Computed values

Task: estimate the r²SCAN+D3(BJ) result for Zr3S3Se2Te (Cm) ((001) plane strained biaxially by +0.75%).
Answer: V/N 25.7 Å³/atom

Q: What does PET-OMat-S (machine-learned potential) give for Y4ZnAl3 (P4/mmm)?
A: The V/N is 23.3 Å³/atom.

Task: estimate the MEAM (force field) result for V5Ni (P2/m) ((001) plane strained biaxially by +1.5%).
Answer: V/N 13.4 Å³/atom

Q: What does vdW-DF-C09 give for Mg4LaY (F-43m)?
A: The V/N is 26.1 Å³/atom.

Q: What does AM05 give for PdNi2AgSn2 (Cmmm)?
A: The V/N is 17.4 Å³/atom.

Task: estimate the PET-OMat-S (machine-learned potential) result for PdAgAl2 (P4/mmm).
Answer: V/N 15.5 Å³/atom

Task: estimate the MACE-MPA-0 (machine-learned potential) result for CuInPd (P21/m).
Answer: V/N 16.1 Å³/atom

In experiments on CdSe (P63mc) at ambient pressure, the volume is 28.05 Å³/atom (diffraction).
Q: What does DFT (r2SCAN) give for wurtzite CdSe (at 6 GPa)?
A: The V/N is 26.4 Å³/atom.